Computed values

crystal & space group & system & theory & remark & result & experimental value \\
\hline
AsSb$_{5}$ & Cm, No. 8 & under biaxial strain of -0.8% in the (001) plane & MS-B86bl & - & density of states within about 0.2 eV of the Fermi energy 0.096 states/eV per atom & - \\
LiLa$_{2}$RuO$_{6}$ & P2$_{1}$/c, No. 14 & under biaxial strain of -1.2% in the (001) plane & SevenNet-l3i5 (machine-learned potential) & - & V/N 12.6 Å^3/atom & unstrained LiLa2RuO6 (P21/c): volume = 12.20 Å³/atom (diffraction) \\
Cu$_{2}$MnCl$_{4}$ & I-4, No. 82 & - & DFT-r2SCAN & - & hole eff. mass (directional harmonic avg.) 1.955 m0; maximum site-projected spin moment 4.427 Bohr magnetons & - \\
La$_{2}$Cu$_{2}$AlGa$_{5}$ & Amm2, No. 38 & uniaxial [001] strain of +2.4% & DFT-r2SCAN & - & calculated band gap E$_{g}$ 0.00 eV & - \\
ZnIn$_{5}$ & Cmmm, No. 65 & - & DFT-HSE06 & - & calculated band gap E$_{g}$ 0.00 eV & - \\
C$_{6}$H$_{8}$N$_{2}$O$_{4}$S & P2$_{1}$/m, No. 11 & - & DFT (LDA) & doubtful & hole eff. mass (directional harmonic avg.) 7.802 m0 & - \\
Ca4PSe2Cl & I4/mmm & - & DFT-PBEsol & - & polycrystalline shear modulus in the Voigt-Reuss-Hill approximation 31.65 GPa; VRH Young's modulus 77.66 GPa; elastic stiffness c11 117.8 GPa; elastic stiffness c12 18.94 GPa; elastic stiffness c13 19.03 GPa & - \\
La$_{4}$Ag$_{3}$Au & P4/mmm, No. 123 & - & WC & - & density of states within about 0.2 eV of the Fermi energy 1.088 states/eV per atom & - \\